Calculated properties

Task: estimate the HSE06 result for Rb2MgSiS4 (Fddd).
Answer: calculated minimum vertical gap between the valence and conduction bands 4.50 eV

Task: estimate the r2SCAN+rVV10 result for YbIBr (No. 87).
Answer: mass density 5.37 g/cm³, signed distance to the hull of all other phases (positive above) 23 meV per atom and cohesive energy (E_coh) 3.66 eV per atom

Task: estimate the r2SCAN+U result for PbNiPdF6 (No. 4).
Answer: average volume per atom 15 Å³/atom

Task: estimate the HSE06 result for LiPOF4 (No. 15).
Answer: calculated minimum vertical gap between the valence and conduction bands 8.23 eV and mass density 2.71 g/cm³

Q: What does r2SCAN give for LiLaPtAs2 (No. 129)?
A: The signed distance to the hull of all other phases (positive above) is 92 meV per atom.

Task: estimate the r2SCAN+rVV10 result for NaMn2CrO6 (C2/m) (remark: the magnetic order is undecided).
Answer: largest atomic magnetic moment 2.48 μ_B, magnetization 0.31 T and energetic preference for ferromagnetism over the lowest-lying alternative ordering -10 meV per magnetic atom

Q: What does r2SCAN+rVV10 give for Ba2SrCl6 (No. 189)?
A: The formation enthalpy is -3.0 eV per atom.

When AgBr (Fm-3m) is measured, the volume is 24.04 Å³/atom (diffraction).
Task: estimate the HSEsol result for rock-salt AgBr (Fm-3m).
Answer: average volume per atom 23 Å³/atom

Q: What does r2SCAN+rVV10 give for AgAuBr4 (Ibam) (no spin)?
A: The formation enthalpy is -0.2 eV per atom.

Q: What does r2SCAN give for Rb2Li3In3O7 (P31m)?
A: The formation enthalpy is -1.8 eV per atom.

Q: What does r2SCAN give for KAsS2 (P212121)?
A: The total magnetic moment per atom is 0.0 μB/atom.

Q: What does r2SCAN+rVV10 give for ordered TlGe0.5Si0.5Te2 (No. 121)?
A: The mass density is 6.77 g/cm³, the cohesive energy (E_coh) is 3.14 eV per atom and the DOS at the Fermi level is 0.063 per eV per atom.

Task: estimate the r2SCAN result for GdScSi (No. 139).
Answer: formation enthalpy -0.7 eV per atom

Q: What does PBE+U give for CoFeO(AsO4) (No. 15)?
A: The energy by which the lowest altermagnetic ordering is favored over its best non-AM competitor is 14.4 meV per magnetic atom, the mean altermagnetic spin-splitting energy ⟨ΔE⟩ is 0.079 eV and the largest altermagnetic band splitting is 0.45 eV.

Task: estimate the r2SCAN+U result for Cs2FeO(PO4) (No. 40).
Answer: formation enthalpy -2.3 eV per atom

Task: estimate the LDA against the same mixture result for Cs2ThBr6 (No. 225) (compare: mixture).
Answer: energy above the competing phase assemblage in the local-density approximation -39 meV per atom